Simulation summary

r²SCAN predicts that monoclinic Cs$_2$TiF$_4$Cl$_2$ [C2/m] (under an applied pressure of 2 GPa) has a volume of 21.2 Å³/atom.

PET-OMAD-S (machine-learned potential) gives chalcopyrite silver aluminium selenide a volume of 24.1 Å³/atom. Measurements on it find a volume of 23.83 Å³/atom (diffraction).

DFT-LDA gives orthorhombic PbAt$_2$ [Cmc2$_1$] a volume of 41.6 Å³/atom.

mBEEF gives monoclinic BaNbSbO$_6$ [Cm] a volume of 16.0 Å³/atom.

SevenNet-0 (machine-learned potential) predicts that cubic Sc$_6$Sn$_2$N [Fm$\bar{3}$m] has a volume of 20.1 Å³/atom.

GGA-PBEsol predicts that tetragonal KF$_2$ [I4/mmm] has a volume of 16.4 Å³/atom.

SCAN predicts that cubic ScAu$_5$ [F$\bar{4}$3m] has a volume of 18.2 Å³/atom.

PET-MAD-S 1.6 (machine-learned potential) predicts that orthorhombic CdZn$_3$Te$_4$ [Amm2] has a volume of 30.1 Å³/atom.